## CuGaOS (P2₁/c)
HSEsol results
calculated minimum direct band gap: 1.091 eV

## AlBP₂ (Pmn2₁)
HSE06 results
calculated minimum direct band gap: 1.307 eV

## lanthanum titanium oxide (La₂Ti₂O₇) (C2/m)
HISS results
calculated minimum direct band gap: 6.624 eV
harmonic average of the effective mass of holes over crystal directions: 1.453 m₀
lab value: La2Ti2O7 (P21): optical gap = 4.05 eV (from a Tauc plot, at an unstated temperature, by diffuse reflectance, on a powder)

## InAlAsSb (Pmn2₁)
N12-SX results
calculated minimum direct band gap: 1.166 eV